Calculated properties

When V2InC in P63/mmc (+1.5% biaxial strain in the (0001) plane) is calculated with r²SCAN, the V/N is 13.5 Å³/atom.

When FeNi in Pm-3m is calculated with EAM (force field), the V/N is 11.6 Å³/atom. Measurements on FeNi (P4/mmm) find a volume of 11.49 Å³/atom (diffraction).

When HfZr3S8 in P-4m2 is calculated with PW91, the V/N is 20.7 Å³/atom.

When AlLa2O6Sc in R-3 (under biaxial strain of -0.8% in the (0001) plane) is calculated with SevenNet-0 (machine-learned potential), the V/N is 12.2 Å³/atom.

When CdHgIn2Al2O8 in Pm is calculated with PET-OMAD-S (machine-learned potential), the V/N is 12.3 Å³/atom.

When AlO8Sc3Zn2 in R-3m (under biaxial strain of -1% in the (0001) plane) is calculated with PET-MAD-S 1.6 (machine-learned potential), the V/N is 11.1 Å³/atom.

When B1 lead monotelluride (under biaxial strain of +2% in the (001) plane) is calculated with GGA-PBEsol, the V/N is 34.7 Å³/atom. As measured, unstrained PbTe (Fm-3m) has a volume of 33.61 Å³/atom (298 K, diffraction).

We ran DFT-LDA on AuGaS2 in P-6m2 and found that its V/N is 21.9 Å³/atom.

When Cr2MnSbO6 in R3 is calculated with PBE+U, the V/N is 11.6 Å³/atom.

We ran SevenNet-0 (machine-learned potential) on O3ScY in P3m1 (at p = 10 GPa) and found that its V/N is 11.9 Å³/atom.

When AlCNb2 MAX phase in P63/mmc (at p = 3 GPa) is calculated with PET-MAD-S 1.6 (machine-learned potential), the V/N is 14.3 Å³/atom.

When Ag3Cu3SbSn in Pmm2 (at p = 8 GPa) is calculated with GGA-PBE, the V/N is 16.1 Å³/atom.

We ran SevenNet-0 (machine-learned potential) on Pb3GeSe4 in P4/mmm and found that its V/N is 28.6 Å³/atom.

When 1T-HfSe2 in P-3m1 is calculated with PBE+D3(BJ), the V/N is 24.2 Å³/atom.

When Cd4SSe2Te in Pmm2 ([100] axis strained uniaxially by +3%) is calculated with r²SCAN, the V/N is 29.6 Å³/atom.

When GeSnTe2 in Pm (under biaxial strain of +3% in the (001) plane) is calculated with GGA-PBE, the V/N is 33.0 Å³/atom.

We ran MACE-MPA-0 (machine-learned potential) on Cl4Cs6O in R-3c ([0001] axis strained uniaxially by -1%) and found that its V/N is 40.6 Å³/atom. Experiment gives unstrained Cl4Cs6O (R-3c) a volume of 38.18 Å³/atom (diffraction).

We ran GGA-PBEsol on CaF2-type nickel disilicide ([001] axis strained uniaxially by -1.5%) and found that its V/N is 13.0 Å³/atom. In the lab, unstrained NiSi2 (Fm-3m) shows a volume of 13.17 Å³/atom (diffraction).

When NbSSe3W in P3m1 is calculated with r2SCAN+rVV10, the V/N is 20.8 Å³/atom.

We ran GGA-PBE on CoNi3Pt4 in P4mm and found that its V/N is 13.5 Å³/atom.

When nickel monosilicide in F-43m (at p = 12 GPa) is calculated with GGA-PBE, the V/N is 15.7 Å³/atom. Experiment gives NiSi (Pnma) at ambient pressure a volume of 12.09 Å³/atom (diffraction).

When white tin (elemental tin) is calculated with GGA-PBE, the V/N is 28.2 Å³/atom. As measured, it has a volume of 27.05 Å³/atom (diffraction).

We ran SevenNet-0 (machine-learned potential) on wurtzite cadmium monosulfide (under biaxial strain of -0.75% in the (0001) plane) and found that its V/N is 26.1 Å³/atom. In the lab, unstrained CdS (P63mc) shows a volume of 25.12 Å³/atom (diffraction).

We ran CHGNet 0.3.0 (machine-learned potential) on Cl4CuIn in Cmmm (at p = 6 GPa) and found that its V/N is 20.9 Å³/atom.

When alpha-quartz silicon(IV) oxide in P3221 (at p = 1.5 GPa) is calculated with PET-OMat-S (machine-learned potential), the V/N is 12.8 Å³/atom. When SiO2 (P3221) at ambient pressure is measured, the volume is 12.56 Å³/atom (diffraction).

We ran GGA-PBEsol on C2Co2La in I4/mmm and found that its V/N is 11.9 Å³/atom.

We ran GGA-PBE on Ce2CoO4 in I4/mmm and found that its V/N is 12.8 Å³/atom.

We ran RPBE on CuGaSSe in Cc (+1.2% biaxial strain in the (100) plane) and found that its V/N is 22.7 Å³/atom.

We ran GFN1-xTB (tight binding) on Si4C3Ge in Pmm2 (at 8 GPa) and found that its V/N is 13.6 Å³/atom.

When BaO8P2Zr in P-3m1 is calculated with PET-OMat-S (machine-learned potential), the V/N is 15.6 Å³/atom.

When CoGeV in P63/mmc is calculated with GGA-PBEsol, the V/N is 12.1 Å³/atom.

When AlGa7P8 in P3m1 is calculated with GGA-PBEsol, the V/N is 20.1 Å³/atom.